First-principles data

Within r2SCAN meta-GGA, Mg<sub>2</sub>Zn<sub>5</sub>S<sub>5</sub>Se<sub>2</sub> in R3m is found to have a formation energy of -1.12 eV/atom.
Within CHGNet 0.3.0 (machine-learned potential), MgO₆Sr₂U in Fm3̄m is found to have a lowest optical phonon at the zone centre (negative if imaginary) of -152.0 cm⁻¹.
Within MS2, Cd<sub>2</sub>Al<sub>2</sub>S<sub>4</sub>Se in P-3m1 is found to have a calculated smallest direct gap of 1.068 eV.
RbRuS2 in C2/c (at 1.5 GPa) was studied in DFT (PBEsol), where its calculated band gap equals 0.00 eV.
WRh2Al in P4/mmm was studied in HSE06 hybrid DFT, where its calculated band gap equals 0.00 eV.
Within r²SCAN+D3(BJ), C<sub>10</sub>H<sub>8</sub>BCl<sub>2</sub>N<sub>2</sub> in P-1 (remark: doubtful: the gap is so narrow that the bands may be crossed or inverted) is found to have a calculated smallest direct gap of 0.200 eV.
Within MACE-MPA-0 (machine-learned potential), PdAu2In in P3m1 (-0.75% uniaxial strain along [11-20]) is found to have an energy relative to the unstrained cell of 0.052 meV/atom and a uniaxial stress, positive in tension of -0.116 GPa.
α-Ta5Si3 in I4/mcm was studied in DFT (PBEsol), where its elastic constant C33 equals 371.2 GPa, its elastic constant C44 equals 98.81 GPa, its Poisson's ratio (Hill average) equals 0.269, its longitudinal speed of sound in a polycrystal equals 5.429 km/s, its transverse speed of sound in a polycrystal equals 3.054 km/s and its elastic Debye temperature equals 404.9 K.
Within r2SCAN meta-GGA, Fe<sub>2</sub>Co<sub>5</sub>Ni in I4/mmm is found to have a magnetic moment of 1.88 μB/atom.
Within TASK, C<sub>4</sub>H<sub>4</sub>N<sub>8</sub> in P2<sub>1</sub>/c (at 2 GPa) is found to have an electron effective mass of 1.51 m_e.
Within BLYP, V<sub>2</sub>Pd<sub>3</sub> in I4/mmm (+3% uniaxial strain along [110]) is found to have a density of states within about 0.2 eV of the Fermi level of 1.054 states/eV per atom.
Zr<sub>2</sub>AgAuHg<sub>4</sub> in Amm2 was studied in r2SCAN meta-GGA, where its formation energy equals -0.17 eV/atom.
Within DFT (PBEsol), SrAgAsS4 in I-4 (remark: doubtful: it relaxed to a cell whose proportions differ from the given one's by over 8%) is found to have a formation energy of -0.61 eV/atom.
Ni<sub>7</sub>Ag in Fmm2 was studied in PET-OMat-S (machine-learned potential), where its bulk modulus equals 182 GPa.
Within r2SCAN meta-GGA, MnRuFeAl in F-43m (remark: not the ground state) is found to have a density of states within about 0.2 eV of the Fermi level of 1.456 states/eV per atom, a mean Fermi velocity of 1.392 10⁵ m/s, a spin polarisation near the Fermi level of -42.21 % and a largest spin moment on one atom of 3.192 μB.
AuPbSeF in P4/nmm was studied in optB88-vdW, where its volume equals 20.5 Å³/atom.
Within DFT (PBEsol), tungsten bronze K<sub>2</sub>LaNb<sub>5</sub>O<sub>15</sub> (-1.2% biaxial strain in the (001) plane) is found to have an electron effective mass of 0.73 m_e.
Within PBEsol+DMFT, CuClI in P1 (P1 order with 62% unlike pairs) is found to have a calculated band gap of 0.00 eV.
Within r2SCAN meta-GGA, RbTiPO<sub>5</sub> in Pna2<sub>1</sub> (remark: without LO-TO splitting) is found to have a highest zone-center phonon of 1117 cm-1.
Within PET-MAD-S 1.6 (machine-learned potential), BaAgN in C2/c is found to have a volume of 22.7 Å³/atom.
Cr2Fe2PtNi3 in I4mm was studied in PET-OMat-S (machine-learned potential) (remark: without LO-TO splitting), where its highest zone-center phonon equals 278 cm-1.
Within r2SCAN meta-GGA, NbIr<sub>2</sub>Al<sub>5</sub> in I4/mmm is found to have a formation energy of -0.73 eV/atom.
Within DFT (PBEsol), CuAu-ordered In<sub>0.5</sub>Ga<sub>0.5</sub>P in P-4m2 (+1.2% biaxial strain in the (001) plane) (remark: without LO-TO splitting) is found to have a highest zone-center phonon of 330 cm-1. When unstrained In0.5Ga0.5P (alloy, F-43m) is measured, the highest zone-centre phonon is 372 cm⁻¹ (infrared transmission).
HfTaW<sub>2</sub>C<sub>4</sub> in C2/m (+0.8% biaxial strain in the (001) plane) was studied in OFR2, where its volume equals 11.1 Å³/atom.
Within DFT (PBEsol), Hf<sub>3</sub>AlAs in Cmcm is found to have a density of states within about 0.2 eV of the Fermi level of 0.632 states/eV per atom, a shear modulus (Hill average) of 45.37 GPa, a Young's modulus (Hill average) of 120.6 GPa, a Poisson's ratio (Hill average) of 0.329, a longitudinal speed of sound in a polycrystal of 4.143 km/s and a transverse speed of sound in a polycrystal of 2.092 km/s.
Within DFT-LDA, a 2D form of ordered SnSe<sub>0.75</sub>Te<sub>0.25</sub> (remark: doubtful) is found to have an electron effective mass of 0.08 m_e.
Within r²SCAN+SOC, TiV2AlC2 in P63/mmc is found to have a formation energy of -0.77 eV/atom.
Ca<sub>6</sub>SO<sub>2</sub>I<sub>6</sub> in P-31m was studied in r²SCAN+D3(BJ), where its elastic constant C13 equals 8.64 GPa, its elastic constant C33 equals 34.15 GPa, its elastic constant C44 equals 6.81 GPa and its Poisson's ratio (Hill average) equals 0.327.
Within r2SCAN meta-GGA, SrPtGe3 in I4mm is found to have a volume of 20.6 Å³/atom.
Within vdW-DF-cx, K2VBr6 in Fm-3m (spins alternating (111) planes) (remark: doubtful: it includes the strain energy of another functional's geometry) is found to have an energy relative to the ferromagnetic start of 19.74 meV per V atom.
Within r2SCAN meta-GGA, ordered K<sub>0.5</sub>Li<sub>0.5</sub>NbSe<sub>3</sub> in R3 is found to have an electron effective mass of 1.10 m_e.
Within HSE06+D3, ordered In<sub>0.25</sub>Al<sub>0.75</sub>S in P6<sub>3</sub>mc is found to have a lattice constant a of 3.622 Å, a lattice constant c of 32.59 Å, a density of 2.905 g/cm³, a mean distance to the nearest neighbour of 2.358 Å, a shortest distance from Al to its first shell of neighbours of 2.319 Å and a longest distance from Al to its first shell of neighbours of 2.580 Å.